Calculated properties

Task: estimate the r²SCAN+U result for Fe4SiO5(PO4)F [P2/m].
Answer: calculated band gap E_g 0.5 eV

Q: What does r²SCAN+rVV10 give for NaBiP2S6 [R3]?
A: The density ρ is 3.44 g/cm3, the energy relative to competing phases is 21 meV atom⁻¹ and the cohesive energy of the solid is 3.49 eV per atom.

Task: estimate the DFT (PBE) result for VIr3 [P63/mmc].
Answer: density ρ 18.51 g/cm3, energy relative to competing phases 22 meV atom⁻¹, cohesive energy of the solid 7.33 eV per atom and DOS at the Fermi level 0.47 per eV per atom

Q: What does DFT (PBE) give for Ti3Si [Pm-3n]?
A: The density ρ is 4.57 g/cm3, the energy relative to competing phases is 67 meV atom⁻¹, the cohesive energy of the solid is 5.55 eV per atom and the DOS at the Fermi level is 1.56 per eV per atom.

Task: estimate the r²SCAN+U result for FeGeVO5 [C2/c].
Answer: volume per atom 12 Å³ per atom

Measurements on CaIrO3 (Cmcm) find a volume of 11.30 Å³/atom (100 K, diffraction).
Q: What does DFT (r2SCAN) give for post-perovskite calcium iridate?
A: The volume per atom is 11 Å³ per atom.

Q: What does HSEsol give for AgAl2NaS4 [Pc]?
A: The magnetic moment is 0.0 μ_B/atom.

Q: What does DFT (r2SCAN) give for La2Mn2O7 [Cmc21]?
A: The density ρ is 6.38 g/cm3 and the cohesive energy of the solid is 5.98 eV per atom.

Q: What does r²SCAN+U give for brownmillerite-type Co2O5Sr2 [Ima2]?
A: The density ρ is 5.24 g/cm3.

When IrY (Pm-3m) is measured, the volume is 19.65 Å³/atom (diffraction).
Q: What does DFT (r2SCAN) give for IrY [Fm-3m]?
A: The volume per atom is 23 Å³ per atom.

Task: estimate the HSE06+D3 result for Rb4BiBr3 [P21/m].
Answer: magnetic moment 0.0 μ_B/atom

Task: estimate the DFT (PBE) result for CoGaZr [Pnma].
Answer: shear modulus of elasticity 38.1 GPa and Young's modulus 105 GPa